Computed values

Compound; Space group; Case; Method; Remark; Result; observed
RhCuAl₂; P3m1; fixed AgCuAl₂ cell; r²SCAN; -; out-of-plane (c-axis) ρλ product 9.578 10⁻¹⁶ Ω m²; -
RbLaS2; R-3m; -; PET-OMAD-S (machine-learned potential); -; "elastic tensor component C44 20.42 GPa; Hill-averaged Poisson ratio 0.266; longitudinal wave velocity of the polycrystalline aggregate 3.755 km/s; transverse sound velocity vt of the polycrystalline aggregate 2.120 km/s; Debye temperature derived from elastic moduli 226.6 K"; -
RuMg; P-6m2; -; GGA-PBEsol; doubtful; "electronic DOS in a window of about ±0.2 eV centered on the Fermi energy 1.052 states/eV per atom; Fermi-surface average of vF 2.845 10⁵ m/s"; -
Cr₃W; Fm3̄m; -; PET-OMAD-S (machine-learned potential); -; bulk modulus B0 263 GPa; -
W₃Mo; P4/mmm; -; GGA-PBEsol; -; "basal-plane ρλ 7.715 10⁻¹⁶ Ω m²; out-of-plane (c-axis) ρλ product 7.640 10⁻¹⁶ Ω m²; Hill-averaged Poisson ratio 0.295; longitudinal wave velocity of the polycrystalline aggregate 5.448 km/s; transverse sound velocity vt of the polycrystalline aggregate 2.940 km/s; Debye temperature derived from elastic moduli 391.0 K"; -
fcc aluminium; -; uniaxial ε_[001] = +2%, ε⊥ = 0; r²SCAN; -; intrinsic resistivity at 300 K 2.3 μΩ-cm; unstrained Al (Fm-3m): resistivity 2.67 μΩ cm (bulk)
wurtzite beryllium telluride; P6₃mc; -; PBEsol on HSE06 bands + SOC; -; c-axis μp at 300 K 525.1 cm2/V·s; BeTe (zincblende, F-43m): hole mobility 20 cm²/(V s) (298 K)
α-hafnium metal; -; -; vdW-DF-cx; -; atomic volume 21.8 Å³ per atom; volume 22.38 Å³/atom (diffraction)
HfSiC₂; P4̄m2; biaxial ε∥ = -1%, (001) plane; GGA-PBEsol; -; atomic volume 12.9 Å³ per atom; -
wurtzite boron monophosphide; -; (0001) biaxial strain, ε∥ = +2%, ε⊥ = 0; GFN1-xTB (tight binding); -; theoretical band gap 2.58 eV; unstrained BP (zinc blende, F-43m): band gap 2.0 eV
rock-salt NbC; Fm-3m; +0.8% biaxial strain in the (111) plane; MEAM (force field); without LO-TO splitting; ω_max(Γ) 536 cm⁻¹; unstrained NbC (Fm-3m): zone-centre TO phonon 17 THz (zone-centre optical mode, TO and LO not distinguished)
Pt₂CuAl; P4/mmm; -; rSCAN; -; theoretical band gap 0.00 eV; -
AlB₂N₂P; I4̄m2; -; GGA-PBEsol; -; bulk modulus B0 217 GPa; -
antifluorite disodium selenide; -; -; AM05; -; electron band mass 0.24 m0; -
fcc palladium; -; -; GGA-PBEsol; -; "Hill-averaged Poisson ratio 0.384; longitudinal wave velocity of the polycrystalline aggregate 4.750 km/s; transverse sound velocity vt of the polycrystalline aggregate 2.061 km/s; Debye temperature derived from elastic moduli 284.0 K"; Poisson's ratio 0.39 (fcc, 298 K, annealed), longitudinal speed of sound 4.599 km/s (298 K, quasi-isotropic), transverse speed of sound 1900 m/s, or 1.9 km/s (fcc), Debye temperature 271 K (calorimetric, limit T to 0 K)
MgZnTe₂; P4̄m2; -; PBE0; -; theoretical band gap 3.23 eV; -